Computed values

| compound | symmetry | system | theory | remark | electron affinity χ [eV] | measured |
|---|---|---|---|---|---|---|
| γ-InSe | R3m | sheet, 3 layers | PBE+D3(BJ) | - | 4.69 | InSe (layered, R3m): electron affinity = 4.45 eV (few layers) |
| rhombohedral AlTlSSe | No. 160 | (11-20) facet, 3.7 Å slab | DFT-LDA | - | 4.36 | - |
| WMo2S4TeSe | - | sheet | HSE | doubtful | 3.39 | - |
| InGaS3 | R3c | (11-20) surface, 9.5 Å film | r²SCAN+D3(BJ)-ATM | - | 5.28 | - |
| α-Ga2O3 | R-3c | (0001) surface, 6.7 Å film | HSE06@PBE | - | 3.63 | Ga2O3 (C2/m): electron affinity = 4 eV |
| monoclinic ordered InSe0.5S0.5 | No. 8 | two-dimensional (2D) nanosheet, layer count 2 | r²SCAN+rVV10 | - | 4.46 | - |
| 3C-SiC | No. 216 | (110) facet, H-terminated 6.2 Å slab | DFT-LDA | - | 2.96 | - |
| akimotoite (MgSiO3) | No. 148 | (0001) facet, 18.3 Å slab | HSE06@PBE | - | 0.88 | - |